{"formula": "tetragonal Ca2ZrPbO6", "sg": "P4/mmm, No. 123", "xc": "MACE-MPA-0+D3(BJ) (machine-learned potential)", "remark": "without LO-TO splitting", "maximum zone-center phonon frequency (no LO-TO splitting) [cm-1]": 797}
{"formula": "B2 HfRu", "sg": "Pm-3m", "case": "-3% biaxial strain in the (110) plane", "xc": "PW91", "remark": "without LO-TO splitting", "maximum zone-center phonon frequency (no LO-TO splitting) [cm-1]": 188}
{"formula": "cubic IrSn2", "sg": "Fm-3m, No. 225", "case": "at 3 GPa", "xc": "PW91", "remark": "without LO-TO splitting", "maximum zone-center phonon frequency (no LO-TO splitting) [cm-1]": 150}
{"formula": "rhombohedral Sc2BaSnO6", "sg": "R3, No. 146", "xc": "MACE-MPA-0 (machine-learned potential)", "remark": "without LO-TO splitting", "maximum zone-center phonon frequency (no LO-TO splitting) [cm-1]": 640}
{"formula": "wurtzite indium antimonide", "case": "+3.6% biaxial strain in the (11-20) plane, other dimensions held", "xc": "PET-OMAD-S+D3(BJ) (machine-learned potential)", "remark": "without LO-TO splitting", "maximum zone-center phonon frequency (no LO-TO splitting) [cm-1]": 166, "experimental value": "unstrained InSb (zinc blende, F-43m): highest zone-centre phonon = 180 cm⁻¹ (Raman spectroscopy)"}
{"formula": "hexagonal KSnP", "sg": "P63mc, No. 186", "xc": "DFT-PBEsol", "remark": "without LO-TO splitting", "maximum zone-center phonon frequency (no LO-TO splitting) [cm-1]": 311}
{"formula": "tetragonal YMo4N5", "sg": "P4/mmm, No. 123", "xc": "PET-OMAD-S (machine-learned potential)", "remark": "without LO-TO splitting", "maximum zone-center phonon frequency (no LO-TO splitting) [cm-1]": 773}
{"formula": "W2SeTe3", "case": "sheet, +1.5% uniaxial strain in its plane, at right angles to a shortest lattice vector", "xc": "Stillinger-Weber (force field)", "remark": "without LO-TO splitting", "maximum zone-center phonon frequency (no LO-TO splitting) [cm-1]": 322}
{"formula": "tetragonal Ge2ZrSnO6", "sg": "P4/mmm, No. 123", "xc": "DFT-PBE", "remark": "without LO-TO splitting", "maximum zone-center phonon frequency (no LO-TO splitting) [cm-1]": 819}
{"formula": "rhombohedral Zr3PtS8", "sg": "R-3m, No. 166", "xc": "PET-MAD-S 1.6 (machine-learned potential)", "remark": "without LO-TO splitting", "maximum zone-center phonon frequency (no LO-TO splitting) [cm-1]": 336}
{"formula": "Ge7Si", "sg": "Pmm2", "case": "-1.5% biaxial strain in the (100) plane", "xc": "Tersoff (force field)", "remark": "without LO-TO splitting", "maximum zone-center phonon frequency (no LO-TO splitting) [cm-1]": 439}
{"formula": "orthorhombic PbSrRu2O6", "sg": "Imm2, No. 44", "xc": "SevenNet-l3i5 (machine-learned potential)", "remark": "without LO-TO splitting", "maximum zone-center phonon frequency (no LO-TO splitting) [cm-1]": 545}
{"formula": "cubic V2GaO4", "sg": "Fd-3m, No. 227", "xc": "SevenNet-l3i5 (machine-learned potential)", "remark": "without LO-TO splitting", "maximum zone-center phonon frequency (no LO-TO splitting) [cm-1]": 604}
{"formula": "LiPbAs", "sg": "P42/mmc", "xc": "DFT (r2SCAN)", "remark": "without LO-TO splitting", "maximum zone-center phonon frequency (no LO-TO splitting) [cm-1]": 530}
{"formula": "Cd2SnSe3", "sg": "P-3m1", "xc": "DFT-PBE", "remark": "without LO-TO splitting", "maximum zone-center phonon frequency (no LO-TO splitting) [cm-1]": 155}
{"formula": "AlN (aluminum nitride)", "case": "+1.6% biaxial strain in the (11-20) plane", "xc": "PET-OMat-S (machine-learned potential)", "remark": "without LO-TO splitting", "maximum zone-center phonon frequency (no LO-TO splitting) [cm-1]": 689, "experimental value": "AlN (F-43m): highest zone-centre phonon = 646 cm⁻¹ (film, infrared spectroscopic ellipsometry)"}